DFT results

| compound | space group | case | measured | functional | average volume per atom [Å^3/atom] |
|---|---|---|---|---|---|
| Al2GdSi2 | P-3m1 | - | volume = 20.26 Å³/atom (diffraction) | DFT-PBE | 20.4 |
| Ta4GaTe4S4 | F-43m | - | - | DFT-PBE | 25.3 |
| U3BaRb4O12 | Fmm2 | spin-restricted | - | r2SCAN+rVV10 | 19.1 |
| LiNbO3-type ScFeO3 | R3c | - | - | r2SCAN+rVV10 | 10.7 |
| CaMnCl4 | I41/a | - | - | r2SCAN+U | 24.4 |
| FeCuYBaO5 | P4mm | - | - | DFT-r2SCAN | 12.8 |
| RhTeI | C2/m | - | - | r2SCAN+D3 | 27.9 |
| KNbB2O6 | Pmn21 | - | - | DFT-r2SCAN | 13.6 |
| Cr2Cs2Cl5F | Cc | - | - | r2SCAN+U | 27.2 |
| PtRuMn2 | Fm-3m | - | - | DFT-PBE | 14.1 |
| ScZrPt2 | Amm2 | - | - | DFT-r2SCAN | 18.8 |
| Mn4P2Se | R3m | - | - | r2SCAN+rVV10 | 19.9 |
| Co11Lu3B4 | P6/mmm | - | - | DFT-r2SCAN | 11.5 |
| GaMo2O6 | Pc | - | - | r2SCAN+U | 10.9 |
| MnLiF4 | P4_2/mmc | - | - | r2SCAN+U | 24.3 |
| hafnium (Hf) | Pm-3n | - | Hf (P63/mmc): volume = 22.35 Å³/atom (diffraction) | DFT-PBE | 22.5 |